{"formula": "Ni3Cu3Al2", "sg": "P-4m2", "xc": "EAM (force field)", "c44 [GPa]": 44.78, "Hill-averaged Poisson ratio": 0.326, "vL (polycrystal) [km s⁻¹]": 3.720, "isotropic aggregate VS [km s⁻¹]": 1.891, "Debye temperature from elastic constants [K]": 270.6}
{"formula": "ordered W0.75Mo0.25", "sg": "R-3m, #166", "case": "(0001) plane strained biaxially by +1%", "xc": "MACE-MPA-0 (machine-learned potential)", "average volume per atom [Å³/atom]": 16.1}
{"formula": "ordered AlP0.75As0.25", "sg": "Cm, #8", "xc": "PBE+D3(BJ)", "harmonic average of the effective mass of holes over crystal directions [mₑ]": 0.323}
{"formula": "Zn2PBr", "sg": "P-6m2, #187", "xc": "rev-vdW-DF2", "average volume per atom [Å³/atom]": 27.9}
{"formula": "LaLuAl2O6", "sg": "I-42m, #121", "xc": "DFT (r2SCAN)", "average volume per atom [Å³/atom]": 10.4}
{"formula": "ThPd2Si2", "sg": "I4/mmm, #139", "case": "(001) plane strained biaxially by +2.4%", "xc": "DFT (PBEsol)", "average volume per atom [Å³/atom]": 17.8}
{"formula": "Ta3VO10", "sg": "Pm", "case": "+3.6% biaxial strain in the (001) plane", "xc": "DFT-LDA", "unit-cell parameter a [Å]": 3.986, "lattice parameter b [Å]": 3.888, "c [Å]": 12.27, "density [g/cm³]": 6.580, "mean NN distance [Å]": 1.834, "minimum first-shell distance around Ta [Å]": 1.811}
{"formula": "B2 HfOs", "case": "(111) plane strained biaxially by -1%", "xc": "DFT (r2SCAN)", "electronic density of states near the Fermi level (within about 0.2 eV) [states/eV per atom]": 0.131}
{"formula": "CdHgZnSe3", "sg": "P3m1, #156", "case": "in the CdHgZnS3 lattice", "xc": "DFT (PBE)", "computed energy band gap [eV]": 0.15}
{"formula": "K2TaNbO6", "sg": "R3m", "case": "+0.75% biaxial strain in the (0001) plane", "xc": "DFT (r2SCAN)", "computed min. direct gap [eV]": 2.727}
{"formula": "rutile titanium dioxide", "case": "+5.4% shear, axes [110] and [001]", "xc": "hybrid DFT (HSE06)", "computed energy band gap [eV]": 3.27, "measured": "unstrained TiO2 (rutile, P42/mnm): band gap 3.0 eV (bulk)"}
{"formula": "Hf5NbN6", "sg": "C2/m, #12", "case": "+2% [100] uniaxial strain", "xc": "DFT (PBEsol)", "largest N–ligand distance in the first coordination shell [Å]": 2.303, "mean lateral strain ε_lat [%]": -0.497}
{"formula": "Zr5C2N3", "sg": "R-3m, #166", "case": "(0001) plane strained biaxially by -0.75%", "xc": "PET-MAD-S 1.6 (machine-learned potential)", "average volume per atom [Å³/atom]": 12.4}
{"formula": "Si7C", "sg": "Amm2, #38", "case": "(001) plane strained biaxially by -3.6%", "xc": "Tersoff (force field)", "energy relative to the unstrained structure [meV atom⁻¹]": 27.83, "⟨σ∥⟩ (tension positive) [GPa]": -7.401}
{"formula": "CaCu5-type LaCo5", "xc": "DFT (PBEsol)", "electronic density of states near the Fermi level (within about 0.2 eV) [states/eV per atom]": 1.585, "spin polarization near the Fermi level [%]": -79.61, "largest local spin magnetic moment μ_spin [μB]": 1.449, "measured": "ordered moment 1.76 μB (for Co, 293 K, time-of-flight neutron powder diffraction)"}
{"formula": "MgZn2Se3", "sg": "P3m1, #156", "case": "in the MgZn2S3 lattice", "xc": "DFT (PBEsol)", "mean NN distance [Å]": 2.346, "avg. NN distance at the Se site (4 neighbors) [Å]": 2.364}
{"formula": "tetragonal silicon disulfide", "case": "ε_biax = +1.6% in the (001) plane, all other strains zero", "xc": "revPBE+D3(BJ)", "remark": "doubtful: it relaxed to a cell whose proportions differ from the given one's by over 8%", "computed min. direct gap [eV]": 2.980}
{"formula": "HfTa2TiSi4", "sg": "Pmmm, #47", "xc": "PET-OMat-S (machine-learned potential)", "enthalpy of formation [eV per atom]": -0.35}
{"formula": "BaMgC2O6", "sg": "R-3c", "case": "at 12 GPa", "xc": "DFT (PBEsol)", "conduction-band effective mass [mₑ]": 1.01}
{"formula": "fcc iridium", "sg": "Fm-3m, #225", "xc": "GFN1-xTB (tight binding)", "average volume per atom [Å³/atom]": 15.2, "measured": "volume 14.15 Å³/atom (diffraction)"}
{"formula": "RuNiGe2", "sg": "P4/mmm, #123", "xc": "DFT (PBEsol)", "average volume per atom [Å³/atom]": 13.0}
{"formula": "ScAl3C3", "sg": "P6_3/mmc, #194", "case": "ε_biax = +2.25% in the (0001) plane, all other strains zero", "xc": "PET-OMAD-S (machine-learned potential)", "energy relative to the unstrained structure [meV atom⁻¹]": 15.99, "⟨σ∥⟩ (tension positive) [GPa]": 9.316}
{"formula": "magnesium germanium nitride (MgGeN2)", "sg": "R3m, #160", "xc": "DFT (PBE)", "average volume per atom [Å³/atom]": 12.3}
{"formula": "MoGa7", "sg": "Fm-3m, #225", "xc": "DFT (PBE)", "electronic density of states near the Fermi level (within about 0.2 eV) [states/eV per atom]": 0.708}
{"formula": "BiSb3Se3Te3", "case": "sheet", "xc": "DFT (PBEsol)", "computed min. direct gap [eV]": 1.026}
{"formula": "CdSnSe2", "sg": "P4mm", "xc": "DFT (PBEsol)", "electronic density of states near the Fermi level (within about 0.2 eV) [states/eV per atom]": 0.231, "mean Fermi speed [10⁵ m/s]": 4.090}
{"formula": "SrZnPF", "sg": "P4/nmm, #129", "xc": "DFT (PBE)", "remark": "doubtful: it includes the strain energy of another functional's geometry", "enthalpy of formation [eV per atom]": -1.89}
{"formula": "ScAu2FeO4", "sg": "C2/m, #12", "case": "(001) plane strained biaxially by -0.5%", "xc": "DFT (PBE)", "largest local spin magnetic moment μ_spin [μB]": 3.809, "energy relative to the unstrained structure [meV atom⁻¹]": 0.565, "⟨σ∥⟩ (tension positive) [GPa]": -1.035}
{"formula": "AgNbS3", "sg": "R-3", "case": "R3 order with 38% unlike pairs", "xc": "DFT (r2SCAN)", "total energy with respect to the R3c-ordered phase [meV atom⁻¹]": -35.97}
{"formula": "PtRuGeSi", "sg": "P2_1, #4", "xc": "DFT (r2SCAN)", "remark": "doubtful: it includes the strain energy of another functional's geometry", "enthalpy of formation [eV per atom]": -0.38}
{"formula": "delafossite copper indium oxide", "case": "(0001) plane strained biaxially by +1.5%", "xc": "DFT (r2SCAN)", "remark": "without LO-TO splitting", "highest optical phonon frequency at Γ [cm^-1]": 666, "measured": "unstrained CuInO2 (3-layer polytype, R-3m): highest zone-centre phonon 678 cm⁻¹ (powder, Raman)"}
{"formula": "K2Li4Mn2O5", "sg": "P21/c", "xc": "PBE+U", "enthalpy of formation [eV per atom]": -1.79}